Calculated properties

Compound  Space group  System  lab value  Method  Remark  Result
Cu$_5$Nb  F$\bar{4}$3m  with the lattice vectors of ZrCu$_5$  -  PBEsol  -  density of states within about 0.2 eV of the Fermi energy 0.522 states/eV per atom; Drude ħω_p (rms average over x, y and z) 2.097 eV; directionally averaged resistivity–mean free path product 25.52 10⁻¹⁶ Ω m²
AlBP$_2$  P$\bar{4}$m2  -  -  LDA  -  atomic volume 15 Å³/atom
Ni$_3$Ta  Pm$\bar{3}$n  -  Ni3Ta (Pmmn): volume 12.22 Å³/atom (diffraction)  PET-OMAD-S (machine-learned potential)  -  atomic volume 12 Å³/atom
PtHfS$_3$Se  P3m1  -  -  DD-r²SCANH  -  calculated bandgap 1.2 eV
NbTaHfC$_2$  Imm2  biaxial ε$_∥$ = +1%, (001) plane  -  r2SCAN  -  density of states within about 0.2 eV of the Fermi energy 0.302 states/eV per atom; elastic strain energy 4.530 meV atom⁻¹; average in-plane stress (tensile positive) 5.113 GPa
K2InBiI6  R3  -  -  PBEsol  -  bulk elastic modulus 14 GPa
TiTa2NbC2  Pm  -  -  MACE-MPA-0 (machine-learned potential)  -  formation energy -0.6 eV atom⁻¹
ordered Ti$_{0.5}$Hf$_{0.5}$  Pmma  -  -  PET-OMat-S (machine-learned potential)  -  formation energy 0.0 eV atom⁻¹
cuprite Cu$_2$O  -  -  highest zone-centre phonon 605 cm⁻¹ (cuprite, single crystal, infrared reflectance with Kramers-Kronig transformation)  HSE06  without LO-TO splitting  highest optical phonon frequency at Γ 627 cm⁻¹
InNb$_6$Ta  Pm$\bar{3}$  -  -  WC  -  calculated bandgap 0.0 eV
HfSSe  P3m1  -  -  GLLB-SC  -  calculated minimum direct band gap 1.819 eV
ScAg$_2$NaCl$_6$  R3  -  -  PBEsol  -  bulk elastic modulus 34 GPa
InScLa$_2$O  P4/mmm  -  -  PBEsol  -  density of states within about 0.2 eV of the Fermi energy 0.873 states/eV per atom; G$_H$ 37.02 GPa; VRH-averaged elastic modulus E 95.87 GPa; c$_{11}$ 145.6 GPa; c$_{12}$ 18.40 GPa; c$_{13}$ 61.18 GPa
MnSe$_2$  P$\bar{3}$m1  with the lattice vectors of MnS$_2$  -  rVV10  without LO-TO splitting  highest optical phonon frequency at Γ 299 cm⁻¹
NaHg2GaTe4  I-42m  on the lattice of AgHg2GaTe4  -  r2SCAN  without LO-TO splitting  highest optical phonon frequency at Γ 218 cm⁻¹
Al$_4$Ga$_3$InLa$_2$  Amm2  +1.6% uniaxial deformation along [001], cell otherwise fixed  -  SevenNet-l3i5 (machine-learned potential)  -  elastic strain energy 1.601 meV atom⁻¹; tension-positive uniaxial stress 1.455 GPa
SnInPd  P4$_2$/mmc  -  -  PET-MAD-S 1.6 (machine-learned potential)  -  bulk elastic modulus 79 GPa
LaTaO4  Cmc21  -2.4% biaxial strain in the (010) plane  LaTaO4 (Cmc21): a = 3.948, b = 14.688, c = 5.679 Å (diffraction, on the paper's own axes)  r2SCAN  -  unit-cell parameter a 3.857 Å; unit cell dimension b 15.10 Å; lattice parameter c 5.513 Å; mass per unit volume 7.942 g/cc; average nearest-neighbor distance 2.016 Å; shortest O–neighbor distance in the first coordination shell 1.897 Å
CdSn$_3$O$_4$  Amm2  -  -  r²SCAN+rVV10  -  formation energy -1.3 eV atom⁻¹
Co$_3$Hf  Pm$\bar{3}$m  -  -  SCAN  -  atomic volume 13 Å³/atom
AlRuBa$_2$O$_6$  Fm$\bar{3}$m  +4.5% shear, axes [110] and [001]  -  r2SCAN  not the ground state  total magnetic moment per atom 0.3 μB/atom
InGaSe3  Cmc21  -  -  rVV10  -  bulk elastic modulus 35 GPa
IrAuSn4  P4/mmm  -  -  r2SCAN  -  unit-cell parameter a 4.595 Å; lattice parameter c 6.583 Å; mass per unit volume 10.32 g/cc; average nearest-neighbor distance 2.796 Å; average distance from Au to its 8 nearest neighbors 2.873 Å
GeBi$_2$S$_2$Te$_2$  R3m  -  -  LDA  -  formation energy -0.3 eV atom⁻¹
weberite-type La3TaO7  Cmcm  +1% uniaxial strain along [100]  -  PBEsol  without LO-TO splitting  highest optical phonon frequency at Γ 844 cm⁻¹
PbP2Te4  R-3m  -  -  LAK  doubtful: it includes the strain energy of another functional's geometry  formation energy 0.2 eV atom⁻¹
Ga5P2As3  C2  -  GaAs0.6P0.4 (alloy, F-43m): band gap 1.91 eV (300 K)  M06-SX  -  calculated minimum direct band gap 2.068 eV
Ni$_5$Ta  P$\bar{6}$2m  -4.5% uniaxial deformation along [0001], cell otherwise fixed  -  r2SCAN  -  average nearest-neighbor distance 2.420 Å; shortest Ni–neighbor distance in the first coordination shell 2.401 Å; maximum distance from Ni to its first-shell neighbors 2.773 Å
CuAuCa$_2$  Fm$\bar{3}$m  -  -  SevenNet-l3i5 (machine-learned potential)  -  wavenumber of the lowest-lying optical phonon at the Brillouin zone centre (negative if imaginary) 47.46 cm⁻¹
SnGe2SiO8  Immm  -  -  PBEsol  -  bulk elastic modulus 222 GPa
W3Fe5  P4/mmm  at 1.5 GPa  -  r2SCAN  -  density of states within about 0.2 eV of the Fermi energy 0.517 states/eV per atom; spin polarization ratio near the Fermi energy 14.53 %; largest single-site spin moment (m$_{max}$) 2.459 μ_B
GaHg$_2$CuTe$_3$S  Cm  -  -  r2SCAN  -  mass per unit volume 6.859 g/cc; average nearest-neighbor distance 2.502 Å; unit-cell parameter a 8.568 Å; unit cell dimension b 8.638 Å; lattice parameter c 7.518 Å; cell angle beta (conventional cell) 124.3 degrees